First-principles data

According to PET-OMat-S (machine-learned potential), Pb3SnS4 [P4/mmm] has a mean atomic volume of 27 Å³/atom.
At the r2SCAN meta-GGA level, B$_{2}$CoMo$_{2}$ [Immm, no. 71] ((001) biaxial strain, ε = +1%) shows a unit-cell edge length a of 3.186 Å, a lattice parameter b of 4.583 Å, a c lattice constant of 7.032 Å, a D$_{calc}$ of 8.810 g/cm³, an average distance from each atom to its closest neighbor of 2.103 Å and a shortest B nearest-neighbour distance of 1.885 Å. Measurements on B2CoMo2 (Immm) find a = 3.166, b = 4.568, c = 7.091 Å (powder XRD, on the paper's own axes).
At the DFT-LDA level, AgCl$_{6}$IrTl$_{2}$ [P$\bar{3}$m1, no. 164] shows a theoretical band gap E$_{g}$ of 1.7 eV.
At the HSE06 hybrid DFT level, AgGa$_{2}$NaO$_{4}$ [R$\bar{3}$m, no. 166] ((1+1) SL) shows a median optical excitation energy of 7.766 eV.
According to r2SCAN meta-GGA, LaHf2Cu3In6 [C2/m] has an E$_{form}$ of -0.2 eV per atom.
At the GW (G0W0 from PBE) level, NNbO$_{2}$Sr [P4mm, no. 99] (sheared by +3% between the [100] and [001] axes) shows a theoretical band gap E$_{g}$ of 2.9 eV. In the lab, unstrained NNbO2Sr (phase not stated) shows a band gap of 1.8 eV.
According to HSE06 hybrid DFT, Be$_{5}$CdS$_{5}$Se [P3m1, no. 156] has a theoretical smallest valence-to-conduction band gap at the same k-point of 2.864 eV and a hole effective mass (harmonic mean over directions) of 0.652 m_e.
According to DFT (PBEsol), Al$_{2}$AuNb [P4/mmm, no. 123] ((100) biaxial strain, ε = +1%) has a min. optical phonon freq. at Γ (imag. as negative) of 78.39 cm^-1.
According to DFT (PBEsol), GaZr$_{3}$ [Pm$\bar{3}$n, no. 223] has a K$_{0}$ of 109 GPa.
At the DFT (PBEsol) level, Mn5Al2 [R-3m] (remark: doubtful) shows a mean atomic volume of 11 Å³/atom.
At the DFT (PBEsol) level, GeO$_{4}$V [I$\bar{4}$, no. 82] (ε = -3% along [001], all other strain components zero) (remark: without LO-TO splitting) shows a highest-frequency Γ mode without LO–TO splitting of 832 cm^-1.
According to DFT-LDA, GaOPS$_{3}$ [P1, no. 1] (ε = +2.4% along [001], all other strain components zero) has a theoretical smallest valence-to-conduction band gap at the same k-point of 2.885 eV.